compound  space group  case  measured  theory  remark  result
L12 Pt3Mn  Pm-3m  -  ordered moment = 3.64 μB (Cu3Au type, for Mn, ordered state)  GGA-PBE  -  density of states within about 0.2 eV of the Fermi level 0.818 states/eV per atom; mean Fermi velocity 4.078 10⁵ m/s; spin polarisation near the Fermi level 23.22 %; largest spin moment on one atom 3.811 μB
WMo  Imma  (010) surface, 4.4 Å film  -  r²SCAN  -  density of states within about 0.2 eV of the Fermi level 0.977 states/eV per atom
VSnS4  P2/m  -  -  DFT-LDA  doubtful: the cell's symmetry or starting geometry may have kept it from a lower structure  density of states within about 0.2 eV of the Fermi level 0.496 states/eV per atom; spin polarisation near the Fermi level 30.78 %
Hf3C2N  I4/mmm  (001) slab, d_slab = 13.7 Å  -  GGA-PBEsol  -  density of states within about 0.2 eV of the Fermi level 0.164 states/eV per atom
Sc2PtZn  Fm-3m  (110) surface, 6.9 Å film  -  GGA-PBEsol  -  density of states within about 0.2 eV of the Fermi level 0.901 states/eV per atom
CoAgAl2  P4/mmm  (110) slab, d_slab = 4.0 Å  -  vdW-DF-C09  -  density of states within about 0.2 eV of the Fermi level 0.710 states/eV per atom; largest spin moment on one atom 0.179 μB
NiAs-type CrSb  -  -  ordered moment = 3.2 μB (for Cr, give or take 0.4, at 25 K, by polarised neutron diffraction, on a single crystal)  r²SCAN  -  density of states within about 0.2 eV of the Fermi level 0.427 states/eV per atom; mean Fermi velocity 4.792 10⁵ m/s; largest spin moment on one atom 3.203 μB
CoPtNi  P4/nmm  -  -  GGA-PBEsol  doubtful  density of states within about 0.2 eV of the Fermi level 1.236 states/eV per atom; spin polarisation near the Fermi level -63.47 %
CoCu3  Pmmm  (110) slab, d_slab = 6.1 Å  -  BLYP  -  density of states within about 0.2 eV of the Fermi level 0.820 states/eV per atom; spin polarisation near the Fermi level -57.76 %; largest spin moment on one atom 1.527 μB
MnP-type PdSi  Pnma  (001) surface, 9.1 Å film  -  r²SCAN  -  density of states within about 0.2 eV of the Fermi level 0.459 states/eV per atom
alpha-Sr2VO4  -  -  -  GGA-PBEsol  -  density of states within about 0.2 eV of the Fermi level 0.321 states/eV per atom; spin polarisation near the Fermi level 81.89 %; largest spin moment on one atom 0.740 μB
FeNiB2  Pmn21  (100) slab, d_slab = 9.2 Å  -  GGA-PBE  doubtful  density of states within about 0.2 eV of the Fermi level 0.484 states/eV per atom
TaSi  P63/mmc  (0001) surface, 19.7 Å film  -  GGA-PBE  doubtful  density of states within about 0.2 eV of the Fermi level 0.564 states/eV per atom
hexagonal close-packed Sr  -  (10-10) slab, d_slab = 14.5 Å  -  r2SCAN+D4  -  density of states within about 0.2 eV of the Fermi level 1.376 states/eV per atom
NbWTe4  Cm  sheet, 1 ML  -  vdW-DF-C09  -  density of states within about 0.2 eV of the Fermi level 0.675 states/eV per atom
OsO2  P42/mnm  (001) surface, 6.4 Å film  -  GGA-PBEsol  -  density of states within about 0.2 eV of the Fermi level 0.512 states/eV per atom
HfTe2  P-3m1  sheet, number of layers: 2  -  rev-vdW-DF2  -  density of states within about 0.2 eV of the Fermi level 0.185 states/eV per atom
AuAl  P21/m  (100) surface, 19.1 Å film  -  PBE+D3(BJ)  -  density of states within about 0.2 eV of the Fermi level 0.267 states/eV per atom
TaTiRu2  P4/mmm  (110) slab, d_slab = 8.8 Å  -  GGA-PBE  -  density of states within about 0.2 eV of the Fermi level 0.762 states/eV per atom
PtNiGeSi  -  (110) film, ~7 Å thick ({110} of the parent tetragonal lattice), outermost Ge replaced by Ti  -  GGA-PBEsol  -  density of states within about 0.2 eV of the Fermi level 0.564 states/eV per atom
CoCuAl  F-43m  (110) slab, d_slab = 9.7 Å  -  r²SCAN  -  density of states within about 0.2 eV of the Fermi level 0.834 states/eV per atom; spin polarisation near the Fermi level -51.49 %; largest spin moment on one atom 1.604 μB
ordered Hf0.5Zr0.5N  P-6m2  (11-20) slab, d_slab = 6.3 Å  -  optB88-vdW  -  density of states within about 0.2 eV of the Fermi level 0.510 states/eV per atom
Ge2Si  I4/mmm  sheet, 1 ML  -  DFT-LDA  doubtful  density of states within about 0.2 eV of the Fermi level 0.433 states/eV per atom
WReS3Te  P21/m  sheet, 3 layers  -  rVV10  -  density of states within about 0.2 eV of the Fermi level 0.425 states/eV per atom
TiNbRu2  Fm-3m  (110) slab, d_slab = 8.8 Å  -  r²SCAN  doubtful  density of states within about 0.2 eV of the Fermi level 0.680 states/eV per atom
CoCuAl2  Cmmm  (010) slab, d_slab = 5.6 Å  -  GGA-PBE  -  density of states within about 0.2 eV of the Fermi level 0.781 states/eV per atom
LuAuGe  P63mc  (11-20) slab, d_slab = 6.7 Å  -  r²SCAN  -  density of states within about 0.2 eV of the Fermi level 0.514 states/eV per atom
Ba2GeSi  -  (010) film, about 8 Å thick (on the ordered crystal's own axes)  -  PBE+D3(BJ)  -  density of states within about 0.2 eV of the Fermi level 0.886 states/eV per atom
CuSe2  Pnnm  (001) surface, 9.5 Å film  -  PBE+D3(BJ)  -  density of states within about 0.2 eV of the Fermi level 0.588 states/eV per atom
LaNi2SiGe  I4mm  (110) slab, d_slab = 4.1 Å  -  r²SCAN  -  density of states within about 0.2 eV of the Fermi level 0.695 states/eV per atom
NbCd3  -  (111) film, approximately 12 Å thick, with Zn on the outermost Cd sites  -  GGA-PBE  -  density of states within about 0.2 eV of the Fermi level 0.821 states/eV per atom
ZrAlN2  P-3m1  -  -  BLYP  -  density of states within about 0.2 eV of the Fermi level 0.254 states/eV per atom; mean Fermi velocity 6.742 10⁵ m/s